With PET-OMat-S+D3(BJ) (machine-learned potential), we obtain for Sc4AlInN6 (Cmmm) a G_VRH of 143.2 GPa, a VRH Young's modulus of 347.0 GPa, an ω_max(Γ) of the simulation cell of 624.2 1/cm, a ν (Hill average) of 0.212, a polycrystalline longitudinal sound velocity of 8.787 km/s and a transverse sound velocity v_t of the polycrystalline aggregate of 5.314 km/s.
Calculations on the Cu₂CdSiS₂Te₂ (110) surface (Fmm2) (slab thickness = 5.8 Å) with DFT (PBEsol) yield an ionization potential (IP) of 5.6 eV.
Calculations on a (101̄1)-oriented surface of WN₂ (tungsten dinitride) (P6₄22) (slab thickness = 11.9 Å) with hybrid DFT (HSE06) yield a computed direct band gap of 0.565 eV.
Calculations on the (111) surface of L12 TiAl3 (Pm-3m) (9.1 Å film) with BLYP (remark: doubtful: it includes the strain energy of another functional's geometry) yield a surface energy of 0.4 J/m².
Calculations on Nb2TaMo6 (C2/m) with hybrid DFT (HSE06) yield a density of states within about 0.4 eV of the Fermi energy of 0.429 states/eV per atom.
With HSE06+D3(BJ), we obtain for substitutional lead on the tin site (Pb_Sn) in TaSn₂S₄Se₂ (P3̄m1) (1 in every 8 substituted) a density of states within about 0.4 eV of the Fermi energy of 0.206 states/eV per atom.
Calculations on the CaCuP₂ (001) surface (Cmcm) (slab thickness = 12.8 Å) with DFT-LDA (remark: doubtful: the cells may differ in a second way, such as a distortion that only some of them made, so their differences needn't come from the stated change) yield a work function of 4.0 eV.
With r2SCAN+rVV10, we obtain for the Rh₂Zn (001) surface (I4/mmm) (slab thickness = 16.4 Å) a density of states within about 0.2 eV of the Fermi energy of 1.498 states/eV per atom.
Calculations on PdAuAg₄ (C2/m) with hybrid DFT (HSE06) yield a density of states within about 0.4 eV of the Fermi energy of 0.236 states/eV per atom.
With hybrid DFT (HSE06), we obtain for Cr substituting for V in scheelite-type ScVO4 (I41/a) (1 in 4) (remark: doubtful: it includes the strain energy of another functional's geometry) a substitution energy E_sub of 3.4 eV.
With rigid-ion Morse (force field), we obtain for ZrGeO₄ (zirconium germanate) (I4₁/amd) a V/N of 12 Å³/atom. As measured, ZrGeO4 (I41/a) has a volume of 10.41 Å³/atom (diffraction).
Calculations on substitutional nickel on the copper site (Ni_Cu) in La₃Cu₄Al₄ (I4̄2m) (1 in every 12 substituted) with DFT (r2SCAN) yield a substitution energy E_sub of -0.2 eV.